Calculated properties

1. ErMoN2 (R-3m): PBEsol (remark: not the ground state) magnetic moment 0.6 μB/atom
2. Co2PdSiO4 (Fmm2): HSE06 computed band gap 1.0 eV
3. Pb3Cd2Se2Te3 (Immm): HSE06 computed smallest direct gap 1.567 eV
4. RuCo6 (C2/m), +1% biaxial strain in the (100) plane: PBEsol longest distance from Co to its first shell of neighbours 2.546 Å, strain normal to the (100) plane -0.870 %
5. O2BrF (Cc): HSE06+D3 (remark: doubtful: two programs disagree under rev-vdW-DF2) volume 17 Å³/atom
6. TaN (P63mc): PET-MAD-S 1.6 (machine-learned potential) volume 13 Å³/atom [expt.: TaN (P6/mmm): volume = 11.28 Å³/atom (diffraction)]
7. YPd5Al4 (P4/mmm), +1.5% strain along [100], no Poisson relaxation: vdW-DF2 (remark: doubtful) density of states within about 0.2 eV of the Fermi level 0.402 states/eV per atom
8. Pt3Pd4 (R3): HSE06 computed band gap 0.0 eV
9. BaCuO2 (Cmmm): r2SCAN lowest optical phonon at the zone centre (negative if imaginary) 67.64 cm⁻¹
10. Mn3WO6 (R-3), -0.5% [11-20] uniaxial strain: Hartree-Fock (remark: not the ground state) largest spin moment on one atom 4.729 μB [expt.: unstrained Mn3WO6 (Ni3TeO6-type, R3): ordered moment = 4.4 μB (for Mn, 5 K, neutron powder diffraction)]
11. PbSnMgSe3 (P21/m): SevenNet-0 (machine-learned potential) bulk modulus 24 GPa
12. Sc2InTe (R-3m): r2SCAN bulk modulus 63 GPa
13. CaSr3Pd (I4mm): PET-MAD-S 1.6 (machine-learned potential) formation energy -0.3 eV/atom
14. SnGe2SeTe2 (I4/mmm): SOGGA11 (remark: doubtful: it includes the strain energy of another functional's geometry) formation energy -0.2 eV/atom
15. gamma-CsPbI3, (001) in-plane biaxial strain of +1.5%, no out-of-plane cell relaxation: M06-SX computed band gap 3.4 eV
16. YWP3 (Cmcm): SevenNet-l3i5 (machine-learned potential) (remark: doubtful: it relaxed to a cell whose proportions differ from the given one's by over 8%; without LO-TO splitting) highest zone-center phonon 578 cm-1
17. ordered In0.25Al0.75P (Amm2), (100) in-plane biaxial strain of +2%, no out-of-plane cell relaxation: OFR2 energy relative to the unstrained cell 9.791 meV/atom, mean in-plane stress, positive in tension 3.623 GPa
18. La4H11F (Cm): PBEsol formation energy -0.9 eV/atom
19. Pt3Hg5 (Cmmm): HSE06 density of states within about 0.2 eV of the Fermi level 0.202 states/eV per atom
20. Co2PtNi (Amm2): SOGGA (remark: doubtful: the average over energy may be far from the value at the Fermi level itself, and can even change the other way) density of states within about 0.2 eV of the Fermi level 1.007 states/eV per atom, spin polarisation near the Fermi level -66.90 %
21. ordered MgHf0.5Ti0.5N2 (P-1), ordered, space group P2/m: HSE06 (remark: doubtful: the cells may differ in a second way, such as a distortion that only some of them made, so their differences needn't come from the stated change) mean distance to the nearest neighbour 2.142 Å
22. ilmenite NiTiO3 (R-3): mBJ computed band gap 3.4 eV
23. 1T-SnSe2 (P-3m1), -0.75% (10-10) biaxial strain: N12-SX computed band gap 1.4 eV [expt.: unstrained SnSe2 (P-3m1): band gap = 1.05 eV (approximate value)]
24. Mg2PN3 (Cmc21), +2.4% (100) biaxial strain: r2SCAN (remark: doubtful: two programs disagree under PBEsol) energy relative to the unstrained cell 11.16 meV/atom
25. TiTaRe3 (Fmm2), -1.2% (001) biaxial strain: r2SCAN longest distance from Ta to its first shell of neighbours 2.747 Å, strain normal to the (001) plane 1.060 %
26. LuHI2 (P63/mmc), +1.6% uniaxial strain along [11-20], other dimensions held: rev-vdW-DF2 computed smallest direct gap 2.989 eV
27. ZrTeSe4 (C2/m), (100) in-plane biaxial strain of +3%, no out-of-plane cell relaxation: GW (G0W0 from r2SCAN) computed smallest direct gap 0.996 eV
28. Ca3Ga3Si2SbO14 (P321), (0001) in-plane biaxial strain of +3%, no out-of-plane cell relaxation: r2SCAN energy relative to the unstrained cell 14.85 meV/atom, mean in-plane stress, positive in tension 6.498 GPa
29. Hf2Fe2Ir2InGa (P-4m2): r2SCAN formation energy -0.5 eV/atom
30. BiS2 (C2/m), +1.6% uniaxial strain along [001]: evGW0@r2SCAN computed band gap 1.6 eV [expt.: BiS2 (monoclinic high-pressure phase, C2/m): band gap = 1.1 eV (powder, UV-Vis-NIR spectroscopy)]
31. Heusler MnCo2Si (Fm-3m), +1% (111) biaxial strain: PET-OMat-S (machine-learned potential) volume 11 Å³/atom [expt.: unstrained MnCo2Si (Fm-3m): volume = 11.09 Å³/atom (diffraction)]
32. o-HfO2 (Pca21), -1.5% [001] uniaxial strain: r2SCAN volume 11 Å³/atom [expt.: unstrained HfO2 (P21/c): volume = 11.53 Å³/atom (diffraction)]